| Compound | Symmetry | Theory | Result | expt. |
|---|---|---|---|---|
| BaAuBi | P63/mmc | r2SCAN | density 9.098 g/cm³; mean distance to the nearest neighbour 3.129 Å; lattice constant a 4.929 Å; lattice constant c 9.427 Å; mean distance from the Ba site to its 12 nearest neighbours 3.695 Å | a = 4.886, c = 9.241 Å (diffraction) |
| SrMg2Ag | Cmcm | r2SCAN | density 3.750 g/cm³; mean distance to the nearest neighbour 2.963 Å; lattice constant a 4.469 Å; lattice constant b 11.40 Å; lattice constant c 8.488 Å; mean distance from the Ag site to its 9 nearest neighbours 3.023 Å | - |
| Zr3V2C3N2 | I4/mmm | r2SCAN | density 6.494 g/cm³; mean distance to the nearest neighbour 2.117 Å; lattice constant a 3.164 Å; lattice constant c 22.45 Å; mean distance from the Zr site to its 6 nearest neighbours 2.268 Å | - |
| MgSn3N4 | Pm-3m | r2SCAN | density 7.110 g/cm³; mean distance to the nearest neighbour 2.336 Å; lattice constant a 4.671 Å; mean distance from the Sn site to its 6 nearest neighbours 2.336 Å | - |
| C7H5Cl2NO2 | P-1 | r2SCAN+D3(BJ) | density 1.782 g/cm³; mean distance to the nearest neighbour 1.219 Å; lattice constant a 3.710 Å; lattice constant b 8.239 Å; lattice constant c 13.37 Å; mean distance from the Cl site to its first shell of neighbours 1.730 Å | - |
| HfTi2Fe3Ir3Ga3 | Imm2 | r2SCAN | density 12.45 g/cm³; mean distance to the nearest neighbour 2.576 Å; lattice constant a 4.257 Å; lattice constant b 12.77 Å; lattice constant c 6.027 Å; mean distance from the Ir site to its 14 nearest neighbours 2.781 Å | - |
| ScCo2Ga | Cmcm | PBEsol | density 7.155 g/cm³; mean distance to the nearest neighbour 2.467 Å; lattice constant a 2.963 Å; lattice constant b 10.21 Å; lattice constant c 7.133 Å; mean distance from the Co site to its 9 nearest neighbours 2.631 Å | - |
| CuZnS2 | P3m1 | r2SCAN | density 4.349 g/cm³; mean distance to the nearest neighbour 2.279 Å; lattice constant a 3.700 Å; lattice constant c 6.216 Å; mean distance from the S site to its 4 nearest neighbours 2.288 Å | - |